InSiTe3 (R-3), temperature: 300
functional: r²SCAN+rVV10
lattice thermal conductivity in its best direction at 300 K by the Boltzmann equation in r2SCAN: 2.39 W/(m K)
mean lattice thermal conductivity with one isotope of each element at 300 K by the Boltzmann equation in r2SCAN: 1.89 W/(m K)
share of the heat-carrying phonons' scattering that is by four-phonon collisions at 300 K by the Boltzmann equation in r2SCAN: 6.1 %
free path beyond which half of the heat is carried at 300 K by the Boltzmann equation in r2SCAN: 39.9 nm
lattice thermal conductivity along a at 300 K by the Boltzmann equation in r2SCAN: 2.39 W/(m K)
lattice thermal conductivity along b at 300 K by the Boltzmann equation in r2SCAN: 2.39 W/(m K)
experiment: InSiTe3 (P-3): thermal conductivity 0.75 W/(m K) (polycrystal, 95% dense, 295 K, laser flash)